DFT results

Within LDA, Ba$_{2}$ZnSi$_{2}$O$_{7}$ (C2/c) is found to have a static permittivity of 9. As measured, it has a static permittivity of 8.09 (polycrystal, microwave measurement at 12.5 GHz).
Within revPBE, BeAlSiO4(OH) (P21/c) is found to have a static permittivity of 7. As measured, BeAlSiO4(OH) (P21/c) has a static permittivity of 6.64 (a mean over directions, by parallel-plate capacitance, on a single crystal).
Within HSEsol, BaGa$_{2}$Si$_{2}$O$_{8}$ (C2/c) is found to have a static permittivity of 8. Experiment gives BaGa2Si2O8 (phase not stated) a static permittivity of 7.6 (ceramic, at microwave frequency).
Ba$_{3}$MgTa$_{2}$O$_{9}$ (P$\bar{3}$m1) was studied in r2SCAN0, where its static permittivity equals 25. Experiment gives Ba3MgTa2O9 (P-3m1) a static permittivity of 25 (ceramic, at 10 GHz).